First-principles data

tetragonal ordered Ta₀.₅Nb₀.₅Ru (P4/mmm) | PET-MAD-S 1.6 (machine-learned potential) | isotropic shear modulus μ (Hill approximation): 49.55 GPa | E_VRH: 137.0 GPa | elastic tensor component C11: 318.0 GPa | elastic tensor component C12: 125.5 GPa | elastic tensor component C13: 150.8 GPa | elastic tensor component C33: 262.2 GPa
trigonal TaNbC (P3m1) | PET-OMAD-S (machine-learned potential) | isotropic shear modulus μ (Hill approximation): 89.97 GPa | E_VRH: 236.1 GPa | elastic tensor component C11: 382.5 GPa | elastic tensor component C12: 109.6 GPa | elastic tensor component C13: 132.6 GPa | elastic tensor component C33: 372.3 GPa
cubic ordered Si₀.₆₂₅Ge₀.₃₇₅ (P-43m) | GFN1-xTB (tight binding) | isotropic shear modulus μ (Hill approximation): 41.03 GPa | E_VRH: 104.9 GPa | mixing energy relative to Si and Ge in the Fd-3m structure: -67.08 meV atom⁻¹ | Poisson's ratio νH in the Hill approximation: 0.279 | empirically estimated Vickers hardness: 6.195 GPa | isotropic aggregate VP: 6.408 km s⁻¹
Ba2SrTi3O9 (P3m1) | rigid-ion Morse (force field) (remark: doubtful) | isotropic shear modulus μ (Hill approximation): 89.50 GPa | E_VRH: 227.3 GPa | maximum zone-centre phonon frequency ω_max of the modelled cell: 759.9 cm-1 | BaTiO₃–SrTiO₃ mixing energy (R3m endmembers as reference): 3.330 meV atom⁻¹ | Poisson's ratio νH in the Hill approximation: 0.270 | isotropic aggregate VP: 7.043 km s⁻¹
A15 Ta₃Au (Pm-3n) | GGA-PBE | isotropic shear modulus μ (Hill approximation): 69.75 GPa | E_VRH: 187.8 GPa | elastic tensor component C11: 392.1 GPa | elastic tensor component C12: 108.4 GPa | elastic tensor component C44: 41.50 GPa | Poisson's ratio νH in the Hill approximation: 0.346
NaLi3Sb2Nb2O12 (R3) | GGA-PBE | isotropic shear modulus μ (Hill approximation): 91.65 GPa | E_VRH: 221.7 GPa | elastic tensor component C11: 239.1 GPa | elastic tensor component C12: 48.96 GPa | elastic tensor component C13: 81.69 GPa | elastic tensor component C33: 244.1 GPa
monoclinic ScAl₂In₃N₆ (Cm) | GGA-PBEsol | isotropic shear modulus μ (Hill approximation): 62.88 GPa | E_VRH: 166.2 GPa | maximum zone-centre phonon frequency ω_max of the modelled cell: 673.7 cm-1 | ScInN₂–AlInN₂ mixing energy (R3m endmembers as reference): -3.591 meV atom⁻¹ | Poisson's ratio νH in the Hill approximation: 0.322 | isotropic aggregate VP: 6.640 km s⁻¹
AuCuSn2 (Imm2) | PET-OMat-S (machine-learned potential) | isotropic shear modulus μ (Hill approximation): 27.54 GPa | E_VRH: 73.65 GPa
Zn2SnGeO6 (R3) | rigid-ion Morse (force field) | isotropic shear modulus μ (Hill approximation): 72.12 GPa | E_VRH: 188.9 GPa | maximum zone-centre phonon frequency ω_max of the modelled cell: 808.7 cm-1 | ZnSnO₃–ZnGeO₃ mixing energy (R-3 endmembers as reference): 9.396 meV atom⁻¹ | Poisson's ratio νH in the Hill approximation: 0.310 | isotropic aggregate VP: 6.274 km s⁻¹
trigonal Sn₇Ge₃Si₂ (P3m1) | PET-MAD-S 1.6 (machine-learned potential) | isotropic shear modulus μ (Hill approximation): 24.92 GPa | E_VRH: 63.99 GPa | elastic tensor component C11: 85.20 GPa | elastic tensor component C12: 32.02 GPa | elastic tensor component C13: 28.73 GPa | elastic tensor component C33: 94.72 GPa
orthorhombic LiCd₅Ag₆Sn₄ (Fmm2) | PET-MAD-S 1.6 (machine-learned potential) (remark: doubtful: it relaxed to a cell whose proportions differ from the given one's by over 8%) | isotropic shear modulus μ (Hill approximation): 13.95 GPa | E_VRH: 38.86 GPa | maximum zone-centre phonon frequency ω_max of the modelled cell: 271.9 cm-1
ZnZrO3 (R3c) | GGA-PBEsol | isotropic shear modulus μ (Hill approximation): 69.09 GPa | E_VRH: 183.1 GPa | elastic tensor component C11: 289.5 GPa | elastic tensor component C12: 150.9 GPa | elastic tensor component C13: 119.2 GPa
SnGeSi6O16 (C2/m) | SevenNet-0 (machine-learned potential) | isotropic shear modulus μ (Hill approximation): 160.0 GPa | E_VRH: 400.8 GPa | maximum zone-centre phonon frequency ω_max of the modelled cell: 894.8 cm-1 | GeSi₃O₈–SnSi₃O₈ mixing energy (P2/m endmembers as reference): 7.225 meV atom⁻¹
tetragonal ordered Zr₀.₂Ti₀.₈N (I4/m) | PET-OMAD-S (machine-learned potential) | isotropic shear modulus μ (Hill approximation): 145.8 GPa | E_VRH: 366.2 GPa | elastic tensor component C11: 508.5 GPa | elastic tensor component C12: 136.5 GPa | elastic tensor component C13: 103.7 GPa | elastic tensor component C33: 548.8 GPa
monoclinic CdHgZn₂Se₂S₂ (Pm) | Stillinger-Weber (force field) | isotropic shear modulus μ (Hill approximation): 30.87 GPa | E_VRH: 80.63 GPa | maximum zone-centre phonon frequency ω_max of the modelled cell: 419.0 cm-1 | CdHgZn₂S₄–CdHgZn₂Se₄ mixing energy (Pm endmembers as reference): 6.796 meV atom⁻¹
rhombohedral Ti₄PdPt₃Sn₃Si (R3m) | PET-OMAD-S (machine-learned potential) | isotropic shear modulus μ (Hill approximation): 57.54 GPa | E_VRH: 152.2 GPa | maximum zone-centre phonon frequency ω_max of the modelled cell: 318.8 cm-1 | Ti₄PdPt₃Sn₄–Ti₄PdPt₃Si₄ mixing energy (P-43m endmembers as reference): 10.79 meV atom⁻¹ | Poisson's ratio νH in the Hill approximation: 0.322 | isotropic aggregate VP: 4.829 km s⁻¹
CsTlSnCl6 (F-43m) | LDA | isotropic shear modulus μ (Hill approximation): 14.60 GPa | E_VRH: 37.77 GPa | maximum zone-centre phonon frequency ω_max of the modelled cell: 308.4 cm-1 | Poisson's ratio νH in the Hill approximation: 0.294 | isotropic aggregate VP: 3.208 km s⁻¹ | vt (polycrystal): 1.733 km s⁻¹
triclinic Te₇Se₅ (P1) | PET-OMat-S+D3(BJ) (machine-learned potential) | isotropic shear modulus μ (Hill approximation): 13.93 GPa | E_VRH: 36.33 GPa | maximum zone-centre phonon frequency ω_max of the modelled cell: 181.9 cm-1 | mixing energy relative to Te and Se in the P3121 structure: -3.360 meV atom⁻¹ | Poisson's ratio νH in the Hill approximation: 0.304 | isotropic aggregate VP: 2.843 km s⁻¹
cubic SrTiO3 (Pm-3m) | LDA+U | isotropic shear modulus μ (Hill approximation): 125.4 GPa | E_VRH: 311.1 GPa | elastic tensor component C11: 381.6 GPa | elastic tensor component C12: 108.6 GPa | elastic tensor component C44: 118.5 GPa | Poisson's ratio νH in the Hill approximation: 0.240; vs experiment: shear modulus = 116.78 GPa (perovskite, cubic, 298 K, Hill average of single-crystal constants, ultrasonic pulse), Young's modulus = 285 GPa, C11 = 319 GPa (cubic perovskite, 298 K), C12 = 102.5 GPa (single crystal, 293 K, ultrasonic), C44 = 125 GPa (cubic perovskite, resonant ultrasound spectroscopy), Poisson's ratio = 0.23
Ge3Si3P4As2 (Cm) | SevenNet-0+D3(BJ) (machine-learned potential) | isotropic shear modulus μ (Hill approximation): 15.27 GPa | E_VRH: 41.19 GPa | Poisson's ratio νH in the Hill approximation: 0.349
tetragonal MnNiZn₂ (P4/mmm) | PET-OMat-S (machine-learned potential) | isotropic shear modulus μ (Hill approximation): 57.03 GPa | E_VRH: 147.2 GPa | elastic tensor component C11: 182.9 GPa | elastic tensor component C12: 71.88 GPa | elastic tensor component C13: 102.5 GPa | elastic tensor component C33: 135.5 GPa
orthorhombic ZnBi₂O₆ (Pmn2₁) | MACE-MPA-0 (machine-learned potential) | isotropic shear modulus μ (Hill approximation): 41.74 GPa | E_VRH: 106.6 GPa | Poisson's ratio νH in the Hill approximation: 0.276 | isotropic aggregate VP: 4.225 km s⁻¹ | vt (polycrystal): 2.348 km s⁻¹ | Debye temperature from elastic constants: 322.1 K
NbWMo2 (Cmmm) | PET-OMat-S (machine-learned potential) | isotropic shear modulus μ (Hill approximation): 97.13 GPa | E_VRH: 256.9 GPa | Poisson's ratio νH in the Hill approximation: 0.323 | isotropic aggregate VP: 5.599 km s⁻¹ | vt (polycrystal): 2.866 km s⁻¹ | Debye temperature from elastic constants: 375.8 K
silicon | LDA | isotropic shear modulus μ (Hill approximation): 61.28 GPa | E_VRH: 150.6 GPa | elastic tensor component C11: 154.2 GPa | elastic tensor component C12: 61.68 GPa | elastic tensor component C44: 73.95 GPa | Poisson's ratio νH in the Hill approximation: 0.229; vs experiment: shear modulus = 66.6 GPa (isotropic aggregate from single-crystal elastic constants), Young's modulus = 163 GPa, C11 = 167.4 GPa (diamond structure, elastic wave velocity), C12 = 63.9 GPa (diamond cubic, single crystal, 300 K, picosecond acoustics phonon imaging), C44 = 79.6 GPa (diamond, single crystal, pure), Poisson's ratio = 0.28 (298 K)
rock salt hafnium nitride (Fm-3m) | SevenNet-l3i5 (machine-learned potential) | isotropic shear modulus μ (Hill approximation): 117.9 GPa | E_VRH: 307.2 GPa | elastic tensor component C11: 487.9 GPa | elastic tensor component C12: 145.3 GPa | elastic tensor component C44: 91.47 GPa | Poisson's ratio νH in the Hill approximation: 0.303; vs experiment: shear modulus = 202 GPa (cubic), Young's modulus = 498 GPa (rock salt, orientation average from single-crystal elastic constants), C11 = 679 GPa (rock salt), C12 = 119 GPa (295 K, neutron scattering), C44 = 150 GPa (rock salt), Poisson's ratio = 0.25 (cubic)
cubic rubidium hexaiodostannate | GGA-PBE (remark: doubtful) | isotropic shear modulus μ (Hill approximation): 2.96 GPa | E_VRH: 8.03 GPa | elastic tensor component C11: 10.79 GPa | elastic tensor component C12: 8.43 GPa | elastic tensor component C44: 5.39 GPa | Poisson's ratio νH in the Hill approximation: 0.355
zinc blende aluminum phosphide (F-43m) | CHGNet 0.3.0 (machine-learned potential) | isotropic shear modulus μ (Hill approximation): 7.32 GPa | E_VRH: 21.42 GPa | elastic tensor component C11: 101.6 GPa | elastic tensor component C12: 89.71 GPa | elastic tensor component C44: 8.42 GPa | Poisson's ratio νH in the Hill approximation: 0.462
ZrVTeS7 (P1) | SevenNet-l3i5 (machine-learned potential) | isotropic shear modulus μ (Hill approximation): 23.93 GPa | E_VRH: 59.17 GPa | maximum zone-centre phonon frequency ω_max of the modelled cell: 325.6 cm-1 | ZrVTe₈–ZrVS₈ mixing energy (P422 endmembers as reference): -16.47 meV atom⁻¹
monoclinic In₂Ga₃AlP₆ (Cm) | GFN1-xTB (tight binding) | isotropic shear modulus μ (Hill approximation): 34.52 GPa | E_VRH: 89.16 GPa
AuCuAl2 (P21/m) | PET-MAD-S 1.6 (machine-learned potential) | isotropic shear modulus μ (Hill approximation): 40.62 GPa | E_VRH: 107.5 GPa | Poisson's ratio νH in the Hill approximation: 0.323 | isotropic aggregate VP: 4.300 km s⁻¹ | vt (polycrystal): 2.200 km s⁻¹ | Debye temperature from elastic constants: 294.0 K
triclinic Cd₃HgZnTe₅ (P1) | PET-OMAD-S (machine-learned potential) | isotropic shear modulus μ (Hill approximation): 14.73 GPa | E_VRH: 39.52 GPa | maximum zone-centre phonon frequency ω_max of the modelled cell: 177.3 cm-1 | Cd₄ZnTe₅–Hg₄ZnTe₅ mixing energy (Cm endmembers as reference): 1.351 meV atom⁻¹
rhombohedral LuScNi₂Sb₂ (R3m) | SevenNet-l3i5+D3(BJ) (machine-learned potential) | isotropic shear modulus μ (Hill approximation): 41.28 GPa | E_VRH: 111.2 GPa | elastic tensor component C11: 174.4 GPa | elastic tensor component C12: 91.59 GPa | elastic tensor component C13: 97.99 GPa | elastic tensor component C33: 167.3 GPa